DFT results

Crystal & Symmetry & System & measured & Functional & Remark & Atomic volume [Å^3/atom] \\
\hline
Cd$_{3}$Sn$_{2}$Se$_{2}$Te$_{3}$ & C2/m, no. 12 & (001) biaxial strain, ε = +1.5% & - & PBEsol & - & 27.1 \\
intermetallic TaIr$_{2}$Al$_{5}$ & I4/mmm, no. 139 & - & - & HSE06 & - & 14.8 \\
Mg6InAl & P4/mmm & - & - & r2SCAN & - & 21.3 \\
AgNi$_{2}$IO$_{6}$ & R3, no. 146 & (0001) biaxial strain, ε = -2% & - & PBEsol & not the ground state & 11.2 \\
intermetallic Au$_{8}$Zn$_{2}$Al & C2/m, no. 12 & (100) biaxial strain, ε = -2% & - & PBEsol & - & 16.2 \\
potassium tin lead bromide (K$_{4}$SnPb$_{3}$Br$_{12}$) & I4/m, no. 87 & - & - & r2SCAN & - & 38.0 \\
CaBPO$_{5}$ & P3$_{2}$21, no. 154 & - & volume = 10.65 Å³/atom (diffraction) & r2SCAN & - & 10.7 \\
LiHg2TlS4 & I-42m & - & - & r²SCANh & - & 24.7 \\
intermetallic Ru$_{3}$Ag$_{2}$Ni$_{7}$ & P3m1, no. 156 & - & - & SevenNet-0 (machine-learned potential) & - & 12.8 \\
TiFe2Si & Fm-3m & - & - & PBEsol & - & 11.2 \\
intermetallic Mo$_{6}$Al$_{7}$ & R$\bar{3}$m, no. 166 & under uniaxial strain of +1% in the [0001] direction & - & r²SCAN+D3(BJ) & - & 14.7 \\
AlNbO4 & P21212 & -1% biaxial strain in the (100) plane & - & SevenNet-l3i5 (machine-learned potential) & - & 10.5 \\
intermetallic Co$_{2}$Ag$_{3}$Cu$_{3}$ & Amm2, no. 38 & - & - & r2SCAN & - & 13.7 \\
PX-phase PbTiO$_{3}$ & - & under uniaxial strain of -2.4% in the [001] direction & unstrained PbTiO3 (I4/m): volume = 14.65 Å³/atom (293 K, diffraction) & MACE-MPA-0 (machine-learned potential) & - & 15.4 \\
intermetallic La$_{4}$Zn$_{3}$ & R$\bar{3}$, no. 148 & - & - & PBEsol & - & 25.9 \\
Ta8GaP3 & P422 & - & - & SevenNet-l3i5 (machine-learned potential) & - & 16.0 \\